Cu2GaAlSe4 (I-4) (+3% uniaxial strain along [100]) was studied in PBEsol, where its cell length c equals 10.93 Å, its crystallographic density D$_{x}$ equals 5.189 g/cc, its nearest-neighbor distance averaged over all atoms equals 2.405 Å, its shortest Cu nearest-neighbour distance equals 2.396 Å, its largest Cu–ligand distance in the first coordination shell equals 2.400 Å and its mean strain normal to the load axis equals -1.111 %.
layered perovskite distrontium ruthenate (+2% uniaxial deformation along [100]) was studied in PBE, where its cell length c equals 12.87 Å, its crystallographic density D$_{x}$ equals 5.763 g/cc, its nearest-neighbor distance averaged over all atoms equals 2.129 Å, its shortest Sr nearest-neighbour distance equals 2.448 Å, its largest Sr–ligand distance in the first coordination shell equals 2.767 Å and its mean strain normal to the load axis equals -0.626 %. As measured, unstrained Sr2RuO4 (I4/mmm) has a = 3.864, c = 12.73 Å (100 K, synchrotron powder XRD). As measured, unstrained Sr2RuO4 (K2NiF4 type, I4/mmm) has a density of 5.911 g/cm³.
SrZrZn$_{4}$Sb$_{4}$ (P2/m) was studied in PBEsol (remark: doubtful), where its cell length c equals 7.741 Å.
Within r2SCAN, Ga$_{5}$PSb$_{4}$ (P4/mmm) (at 6 gigapascals) (remark: doubtful) is found to have a cell length c of 16.23 Å and a shortest Sb nearest-neighbour distance of 2.990 Å.
Within PBEsol, Ru$_{2}$Co$_{3}$Au$_{3}$ (P4mm) (+2% uniaxial deformation along [100]) is found to have a cell length c of 7.319 Å, a crystallographic density D$_{x}$ of 14.53 g/cc, a nearest-neighbor distance averaged over all atoms of 2.547 Å, a shortest Co nearest-neighbour distance of 2.441 Å, a largest Co–ligand distance in the first coordination shell of 2.793 Å and a mean strain normal to the load axis of -0.777 %.
LuVIn (Fmm2) was studied in PBEsol (remark: doubtful), where its cell length c equals 10.63 Å.
Within PBEsol, bct Sn (I4/mmm) (remark: doubtful) is found to have a cell length c of 4.252 Å. Measurements on it find a = 3.182, c = 5.831 Å (diffraction).
Within PBE, InSc$_{2}$AlN$_{4}$ (P$\bar{4}$m2) (-1.5% uniaxial deformation along [100]) is found to have a cell length c of 9.615 Å, a crystallographic density D$_{x}$ of 4.315 g/cc, a nearest-neighbor distance averaged over all atoms of 2.052 Å, a shortest Al nearest-neighbour distance of 1.957 Å, a largest Al–ligand distance in the first coordination shell of 1.971 Å and a mean strain normal to the load axis of 0.525 %.